Computed values

According to DFT (PBEsol), Ta2O5 (Pmmn) (+1.5% uniaxial strain along [001]) has a distance from Ta to its farthest first-shell neighbor of 2.187 Å and an avg. transverse strain ε_T of -0.284 %. According to DFT (PBE), a free-standing 2D crystal of stannic oxide (SnO2) has a mean nearest-neighbour (NN) spacing of 2.123 Å, a thickness d from the bottommost to the topmost atom of 2.027 Å, a cell parameter a of 3.232 Å and an average of the 6 shortest interatomic distances from the Sn site of 2.123 Å. At the CHGNet 0.3.0 (machine-learned potential) level, NaCl-type iron mononitride (remark: not the ground state) shows an atomic volume of 8.4 Å3/atom. As measured, FeN (F-43m) has a volume of 9.99 Å³/atom (diffraction). According to DFT (PBEsol), Ag5Cl3I2 (Immm) (+1% biaxial strain in the (001) plane) has a computed bandgap of 0.58 eV. According to PET-MAD-S 1.6+D3(BJ) (machine-learned potential), CdHgI4 (C2/m) has an atomic volume of 36.1 Å3/atom. At the HSE06 hybrid DFT level, BaMnSbBi (I4/mmm) shows a largest local magnetic moment (spin contribution) of 4.348 Bohr magnetons. According to DFT (PBE), NbMoN2 (Pnnm) has a density of states N(E) averaged over approximately E_F ± 0.4 eV of 0.435 states/eV per atom and an energy relative to the P-3m1 ordering with 25% unlike pairs of -17.80 meV/atom. According to DFT (PBEsol), MgCdSSe (R3m) has an atomic volume of 25.4 Å3/atom. At the r2SCAN meta-GGA level, HfZr3S8 (R-3m) shows an atomic volume of 19.5 Å3/atom. At the rigid-ion Morse (force field) level, MgZnO2 (P3m1) (ε_[0001] = +1.6%, uniaxial) shows an atomic volume of 11.9 Å3/atom. At the MACE-MPA-0 (machine-learned potential) level, MnNbSi2 (P21) shows a lowest optical phonon frequency at Γ (imaginary shown as negative) of 129.2 cm-1. According to r2SCAN meta-GGA, ScYLu2O6 (R32) (at 6 GPa) has a computed E_g^dir of 3.414 eV. At the PET-OMat-S (machine-learned potential) level, Lu2CdSe4 (Fd-3m) shows an E_f of -1.49 eV atom⁻¹. At the DFT (PBE) level, GaAlP2 (Pmn2_1) (under biaxial strain of +3% in the (001) plane) shows an atomic volume of 21.8 Å3/atom. At the MEAM (force field) level, titanium mononitride (TiN) (under biaxial strain of +0.75% in the (001) plane) shows an atomic volume of 9.6 Å3/atom. In the lab, unstrained TiN (Fm-3m) shows a volume of 9.49 Å³/atom (diffraction). According to MACE-MPA-0 (machine-learned potential), CaPbSn2O6 (P4/mmm) has a lowest optical phonon frequency at Γ (imaginary shown as negative) of -128.4 cm-1. According to r2SCAN meta-GGA, MnFe2PtB2 (Cmm2) has a computed bandgap of 0.00 eV. At the DFT (PBEsol) level, a free-standing 2D crystal of InGaSe2 shows a cell parameter a of 3.862 Å, a mean nearest-neighbour (NN) spacing of 2.554 Å, a thickness d from the bottommost to the topmost atom of 5.095 Å, a distance from indium to the closest atom in its first coordination shell of 2.602 Å and a distance from In to its farthest first-shell neighbor of 2.608 Å. According to PBE+U, GdCu6Al6 (Immm) has a net magnetic moment μ of 0.00 μB/atom. At the HSE06 hybrid DFT level, trigonal selenium (P3_221) shows a computed bandgap of 1.06 eV. As measured, it has a band gap of 1.74 eV. According to DFT (PBEsol), TiWAgCu2 (I4mm) has a density of states N(E) averaged over approximately E_F ± 0.2 eV of 0.864 states/eV per atom. At the DFT (PBE) level, cubic RbPbI3 (Pm-3m) shows a single-crystal elastic constant C44 of 3.55 GPa, a Poisson's ratio ν_H in the Hill approximation of 0.309, a v_L (polycrystal) of 2.375 km/s, an aggregate shear-wave velocity V_S of 1.249 km/s and an elastic-constant Debye temperature T_D of 111.2 K. At the revPBE+D3(BJ) level, InAlAsBi (Pm) shows an atomic volume of 29.4 Å3/atom. According to AM05, MoNb2CN2 (P3m1) (remark: doubtful: it includes the strain energy of another functional's geometry) has an E_f of -0.80 eV atom⁻¹.